Formula & Symmetry & System & Theory & Result & lab value \\
\hline
SnMgSe2 & #186 & +1.6% uniaxial strain along [1-100], other dimensions held & hybrid DFT (HSE06) & theoretical smallest direct gap 2.040 eV & - \\
Au2BrI & #113 & +0.5% uniaxial strain along [110] & DD-r²SCANH+SOC & theoretical smallest direct gap 2.785 eV & - \\
NaHS & #87 & - & SCAN0 & theoretical smallest direct gap 5.051 eV & - \\
MgCd2HgS4 & #121 & - & rev-vdW-DF2 & theoretical smallest direct gap 1.075 eV & - \\
MgZnTe2 & #115 & -2.25% biaxial strain in the (001) plane & DD-RSH-CAM & theoretical smallest direct gap 3.040 eV & - \\
Be2RuH6 & #225 & - & DD-PBE0 & theoretical smallest direct gap 3.916 eV & - \\
Rb4ClBr3 & #221 & -2.4% uniaxial strain along [110] & hybrid DFT (HSE06) & theoretical smallest direct gap 5.508 eV; energy relative to the unstrained cell 1.069 meV/atom; uniaxial stress, positive in tension -0.344 GPa & - \\
Zn2AlBiO6 & #146 & -3% biaxial strain in the (11-20) plane & WC & theoretical smallest direct gap 1.039 eV & - \\
LiO & #136 & at 3 GPa & hybrid DFT (HSE06) & theoretical smallest direct gap 5.870 eV & LiO (P63/mmc) at ambient pressure: optical gap = 3.0 eV (powder, 295 K, UV/Vis diffuse reflectance) \\
Ga2AlBP4 & R3m & -1.5% biaxial strain in the (11-20) plane & hybrid DFT (HSE06) & theoretical smallest direct gap 1.572 eV & - \\
Mg5ZnO6 & #123 & +3% biaxial strain in the (001) plane & RS-DDH & theoretical smallest direct gap 6.258 eV & - \\
ZrS2 & #166 & +1% biaxial strain in the (0001) plane & PBE0 & theoretical smallest direct gap 3.032 eV & - \\
LaAuS2 & #11 & +2.4% uniaxial strain along [100] & DFT (PBEsol) & theoretical smallest direct gap 1.416 eV & - \\
CaIn2PbBr6 & #146 & +3% uniaxial strain along [0001] & sX-LDA & theoretical smallest direct gap 3.501 eV & - \\
GaAlN2 & #160 & +3.6% biaxial strain in the (0001) plane & optB88-vdW & theoretical smallest direct gap 2.066 eV & - \\
SnInAsSe & #156 & - & HSE06+D3(BJ) & theoretical smallest direct gap 0.641 eV & - \\